When YbCo6Ge6 (#191) is calculated with the Hubbard-I limit (on PBEsol, with multiplets scaled to measurement), the valence of the f ion in the Hubbard-I limit is 3 and the Hubbard-I charge-transfer energy ΔCT (filled bands → f shell) is 0.5 eV.
When KMn3O6 (#63) is calculated with r2SCAN+U, the net magnetization is 0.00 Bohr magnetons per atom.
When Fe9Ge3O16 (#5) is calculated with r2SCAN meta-GGA, the volume is 10.5 Å^3/atom.
When SrMn3O4 (#31) is calculated with r2SCAN+U, the ρ_calc is 4.41 g/cm3 and the formation energy with respect to competing phases is 35 meV per atom.